When tetragonal Au₂MgSiS₄ (space group I4̄2m) (at a pressure of 4 GPa) is calculated with PBE0@PBE, the calculated smallest direct gap is 2.316 eV. We ran PBE+D3(BJ)-ATM on YScSi2O7 (space group C2) (+1% uniaxial strain along [100]) and found that its calculated smallest direct gap is 4.931 eV. When trigonal Sn₄S₅Se₃ (space group P3m1) (biaxial ε∥ = +1%, (0001) plane) is calculated with LDA, the calculated smallest direct gap is 0.601 eV. Experiment gives unstrained SnS1.25Se0.75 (alloy, P-3m1) an optical gap of 1.71 eV (300 K, piezoreflectance). When trigonal CsLiI₂ (space group P3̄m1) is calculated with GW (G₀W₀@PBE), the calculated smallest direct gap is 5.128 eV. When monoclinic Sn₃Si₂GeO₁₂ (space group P2) (at a pressure of 5 GPa) is calculated with PBE, the calculated smallest direct gap is 2.012 eV. When SrCaHf2O6 (space group P4mm) (on the lattice of SrCaTi2O6) is calculated with r2SCAN+rVV10, the calculated smallest direct gap is 4.580 eV. We ran HSE06 on hexagonal MoSSe (space group P6₃mc) and found that its calculated smallest direct gap is 2.105 eV. When cubic NaTaO3 (space group Pm-3m) (at 4 GPa) is calculated with HSE06@PBE, the calculated smallest direct gap is 4.930 eV. Measurements on NaTaO3 (perovskite, Pnma) at ambient pressure find a band gap of 4.0 eV (approximate). When rhombohedral TaSbMo₂O₁₁ (space group R3m) is calculated with HSE06, the calculated smallest direct gap is 4.460 eV. When a nanosheet of InSbSeTe₂ (biaxial in-plane strain ε = -1%) is calculated with HSEsol, the calculated smallest direct gap is 1.145 eV. We ran HSE06@PBE on δ-MgB₂H₈ (biaxial ε∥ = -1%, (100) plane) and found that its calculated smallest direct gap is 6.585 eV. When trigonal elemental selenium is calculated with LDA, the calculated smallest direct gap is 0.401 eV. Measurements on Se (P3221) find a smallest direct gap of 1.95 eV (at an unstated temperature). We ran HSE06@PBE on lithium fluoride (at a pressure of 5 GPa) and found that its calculated smallest direct gap is 12.20 eV. In the lab, LiF (Fm-3m) at ambient pressure shows a band gap of 14.2 eV. We ran GLLB-SC on a sheet of Bi3SbTe6 (+1% biaxial strain in its plane) and found that its calculated smallest direct gap is 1.780 eV. When Tl2As2SnS6 (space group P-3) (+1.2% biaxial strain in the (0001) plane) is calculated with GLLB-SC, the calculated smallest direct gap is 1.858 eV. Experiment gives unstrained Tl2As2SnS6 (P-3) a band gap of 1.68 eV (powder, diffuse reflectance). When a nanosheet of germanium(II) sulfide is calculated with LDA, the calculated smallest direct gap is 1.358 eV. We ran HSE06 on Ba3In2O6 (space group I4/mmm) (+1.2% uniaxial strain along [001]) and found that its calculated smallest direct gap is 2.911 eV. When a nanosheet of HfSn₂Se₆ (biaxial in-plane strain ε = +0.75%) is calculated with revPBE, the calculated smallest direct gap is 0.924 eV. When orthorhombic lanthanum orthotantalate (space group Pmn2₁) is calculated with PBE0@PBE, the calculated smallest direct gap is 6.564 eV. We ran GLLB-SC on dolomite-type BaB₂TiO₆ (+1% uniaxial strain parallel to [0001]) and found that its calculated smallest direct gap is 4.908 eV. When wurtzite ZnTe (space group P63mc) is calculated with TASK, the calculated smallest direct gap is 2.482 eV. When ZnTe (P63mc) is measured, the band gap is 2.3 eV (nanostructure, micro-photoluminescence of single nanowires at room temperature). When CaMg2N2 (space group P-3m1) is calculated with PBEsol, the calculated smallest direct gap is 2.129 eV. In experiments on CaMg2N2 (P-3m1), the band gap is 3.2 eV (trigonal P-3m1, powder, 300 K, diffuse reflectance). We ran PBEsol on delafossite ScCuO₂ (space group R3̄m) (at a pressure of 1.5 GPa) and found that its calculated smallest direct gap is 2.200 eV. Measurements on ScCuO2 (3-layer polytype, R-3m) at ambient pressure find an optical gap of 3.88 eV (powder, UV-vis absorption spectra). When orthorhombic Al₄PAs₃ (space group Pmm2) is calculated with LDA, the calculated smallest direct gap is 1.403 eV. We ran PBE on a nanosheet of BiSbS₃ (biaxial in-plane strain ε = +0.8%) and found that its calculated smallest direct gap is 1.244 eV. We ran GW (G₀W₀@PBE) on rhombohedral Sc₂Ni₂SnTe (space group R3m) and found that its calculated smallest direct gap is 1.046 eV. When a nanosheet of HgSbSeS₂ (biaxial in-plane strain ε = +3.2%) is calculated with HSE06@PBE, the calculated smallest direct gap is 2.104 eV. When Cs4I3Br (space group Im-3m) (at 1.5 GPa) is calculated with PW91, the calculated smallest direct gap is 4.087 eV. When cubic Ga₄SbAs₃ (space group P4̄3m) is calculated with r2SCANh, the calculated smallest direct gap is 0.612 eV. Experiment gives GaAs0.75Sb0.25 (alloy, F-43m) a band gap of 1.08 eV (film, 300 K, photoemission). We ran LDA on orthorhombic InB₇N₈ (space group Cmm2) and found that its calculated smallest direct gap is 2.606 eV. When rhombohedral Sn₂WSiO₈ (space group R3m) (at a pressure of 2 GPa) is calculated with WC, the calculated smallest direct gap is 1.950 eV. We ran HSEsol on orthorhombic zinc metatitanate (space group Pna2₁) and found that its calculated smallest direct gap is 4.452 eV. In the lab, ZnTiO3 (R-3) shows a band gap of 3.1 eV.